Simulation summary

When PdCo2Ni [P21/m] (-1% biaxial strain in the (100) plane) is calculated with EAM (force field), the mean atomic volume is 12.1 Å^3/atom. When CoAl2O4 [Fd-3m] (-2.4% uniaxial strain along [110]) is calculated with LDA, the largest single-site spin moment (m_max) is 2.429 Bohr magnetons, the strain energy per atom is 4.573 meV/atom and the uniaxial tensile stress (negative in compression) is -6.450 GPa. Measurements on unstrained CoAl2O4 (spinel, Fd-3m) find an ordered moment of 1.9 μB (for Co, 3 K, neutron powder diffraction). When SiGe [P-6m2, No. 187] is calculated with GGA-PBEsol, the mean atomic volume is 21.3 Å^3/atom. We ran MACE-MPA-0 (machine-learned potential) on PtCo₂NiSi₈ [C2/m, No. 12] and found that its minimum optical phonon frequency ω_min at the Γ point (imaginary modes negative) is 62.78 cm⁻¹. When ZrIr4Zn [F-43m] (at 6 GPa) is calculated with GGA-PBE, the calculated energy gap is 0.00 eV. We ran PBE0 on Ge₃Si [P-6m2, No. 187] (-2% uniaxial strain along [0001]) and found that its calculated lowest direct bandgap is 1.225 eV. We ran rigid-ion Morse (force field) on GeSi₂O₆ [C222, No. 21] (-0.8% uniaxial strain along [001]) and found that its strain energy per atom is 0.259 meV/atom and its uniaxial tensile stress (negative in compression) is -0.685 GPa. We ran r²SCAN on Na₃IrNi₂O₆ [C2/m, No. 12] and found that its magnetization M is 0.00 μB/atom. When Zr2Ag [I4/mmm] is calculated with optB88-vdW, the E_f is -0.13 eV atom⁻¹. When BaSrRu₂O₆ [Amm2, No. 38] is calculated with rSCAN, the density of states N(E) averaged over approximately EF ± 0.2 eV is 0.545 states/eV per atom. When Ba₂SrSn₃O₉ [P-3m1, No. 164] is calculated with GGA-PBE, the mean atomic volume is 14.4 Å^3/atom. When MnWO4 [P2/c] (+4.5% biaxial strain in the (100) plane) is calculated with GGA-PBE, the largest single-site spin moment (m_max) is 4.466 Bohr magnetons. In the lab, unstrained MnWO4 (wolframite, monoclinic P2/c) shows an ordered moment of 4.5 μB (for Mn, 9 K, neutron diffraction). We ran WC on antiperovskite Co₃SnC [Pm-3m, No. 221] (-1.2% biaxial strain in the (001) plane) and found that its mean atomic volume is 10.9 Å^3/atom. When TiAl₂ [Cmmm, No. 65] is calculated with GGA-PBE, the minimum optical phonon frequency ω_min at the Γ point (imaginary modes negative) is 213.0 cm⁻¹. When Lu2GaAlO6 [Cm] is calculated with r²SCAN, the CBM effective mass is 0.38 m₀. We ran GGA-PBE on Co₂RhNiP₂ [P-62m, No. 189] (+2% uniaxial strain along [0001], other dimensions held) and found that its largest single-site spin moment (m_max) is 0.563 Bohr magnetons, its strain energy per atom is 2.813 meV/atom and its uniaxial tensile stress (negative in compression) is 3.842 GPa.